Calculated properties

compound & space group & system & expt. & theory & remark & result \\
\hline
VTaO₄ & P2/c & neutral O self-interstitial, periodic cell with 24 atoms & - & r²SCAN & - & maximum change in position of a host atom 0.515 Å \\
ZrTa₂Ir₂Ga₂ & R3̄m & - & - & GGA-PBEsol & - & bulk elastic modulus 166 GPa \\
YbZn₂As₂ & P3̄m1 & (112̄0) face, 4.1 Å thick & - & HISS & doubtful: it includes the strain energy of another functional's geometry & surface energy per unit area 0.71 J/m^2 \\
alpha-CV₂ & - & (001) face, 10.0 Å thick & - & HSE & - & workfunction 3.26 eV \\
Mn₂Ga₂AlIn & Amm2 & - & - & HSE & doubtful & average volume per atom 19.6 Å^3/atom \\
FeAlGe & P4₂/mmc & - & - & HSE12 & - & bulk elastic modulus 165 GPa \\
BaLaFeO4 & I4mm & (100) surface, 7.5 Å film & - & HSE & doubtful: it includes the strain energy of another functional's geometry & surface energy per unit area 0.76 J/m^2 \\
Sr₂SnO₄ (strontium orthostannate) & P4₂/ncm & S on the O site (site 1 of 3), substituted fraction x = 1/16 & - & r²SCAN & - & energy of substitution 3.95 eV \\
NbW₂Mo & F4̄3m & (110) face, 6.7 Å thick & - & r²SCAN & - & DOS near E_F (about ±0.2 eV) 0.977 states/eV per atom \\
MgZn₂WO₆ & R3 & neutral O vacancy (4-fold site), 40-atom supercell, elemental reference states & - & r²SCAN & - & energy of formation 5.00 eV \\
MgZnO₂ & Cmmm & neutral O vacancy (site 3 of 4), periodic cell with 24 atoms & MgZnO2 (alloy, P63mc): band gap = 4.5 eV (film) & LC-ωPBE & - & calculated largest energy gap near the Fermi level 6.711 eV; calculated gap between the highest occupied and lowest unoccupied levels 6.711 eV \\
HfSe₃ (hafnium triselenide) & P2₁/m & Au on the Hf site, substituted fraction x = 1/8 & - & MS0 & doubtful: it includes the strain energy of another functional's geometry & energy of substitution 5.46 eV \\
Ni₃Si (trinickel silicide) & Pm3̄m & Cd on the Ni site, substituted fraction x = 1/24 & - & HSE & - & DOS near E_F (about ±0.4 eV) 0.229 states/eV per atom \\
MgScHfFe & P4mm & - & - & HSE12+SOC & - & DOS near E_F (about ±0.2 eV) 0.495 states/eV per atom; avg. Fermi velocity v_F 4.753 10⁵ m/s \\
GeSb2Te4 & R3m & Pd substituting for Ge, 1 in 7 & - & HSE & doubtful: it includes the strain energy of another functional's geometry & energy of substitution 0.12 eV \\
HfZrS2Se2 & - & F substituting for S (next to 2 Hf and 1 Zr) in a sheet, 1 in 12 & - & PET-MAD-S 1.6 (machine-learned potential) & - & energy of substitution -2.46 eV \\
HfWRuC & P-6m2 & Cr substituting for W, 1 in 8 & - & OFR2 & - & DOS near E_F (about ±0.4 eV) 0.579 states/eV per atom \\
TiSi3TaC5 & P3m1 & neutral C vacancy (site 1 of 5), 40-atom cell, from the pure elements & - & WC & doubtful: it includes the strain energy of another functional's geometry & energy of formation 0.96 eV \\
Pd₄Sn & Fdd2 & (100) face, 4.8 Å thick & - & MACE-MPA-0 (machine-learned potential) & doubtful: the cells may differ in a second way, such as a distortion that only some of them made, so their differences needn't come from the stated change & surface energy per unit area 1.01 J/m^2 \\
Sr₂Pd₂Zn₃ & C2/m & (010) face, 10.3 Å thick & - & GGA-PBEsol & - & DOS near E_F (about ±0.2 eV) 0.443 states/eV per atom \\
Ta₂WMoN₄ & P3m1 & neutral Ta vacancy (site 2 of 2), 32-atom supercell, elemental reference states & - & DFT-LDA & doubtful: it includes the strain energy of another functional's geometry & energy of formation 2.01 eV \\
NbNiSi & P4/nmm & (100) surface, 8.8 Å film & - & r²SCAN & - & workfunction 4.37 eV \\
UWC₂ & Pnma & (001) face, 11.0 Å thick & - & r²SCAN & - & surface energy per unit area 3.15 J/m^2 \\
FrAgS & Cmcm & - & - & GGA-PBEsol & - & average volume per atom 34.1 Å^3/atom \\